PtGe2Si3As2 [P-1] by r2SCAN+rVV10 -> formation enthalpy -0.19 eV atom⁻¹
La15Pt44B16 [P4, no. 75] by r2SCAN -> formation enthalpy -0.95 eV atom⁻¹
Ag2SiTe3 [Cc, no. 9] by HSE06 -> formation enthalpy -0.17 eV atom⁻¹
Bi12NiGa11O48 [Cmmm] by HSE06 -> formation enthalpy -1.14 eV atom⁻¹
Zr2W3Os [R-3m, no. 166] by r2SCAN -> formation enthalpy -0.23 eV atom⁻¹
FeAsO4 [P3121, no. 152] by HSE06 -> formation enthalpy -1.48 eV atom⁻¹; vs observed: FeAsO4 (P21/c): formation enthalpy = -899 kJ/mol, or -1.553 eV/atom (298.15 K, calorimetry)
CrTi23O48 [P1, no. 1] by r2SCAN+U -> formation enthalpy -3.23 eV atom⁻¹
BaHfN2 [P4/nmm, no. 129] by r2SCANh -> formation enthalpy -1.58 eV atom⁻¹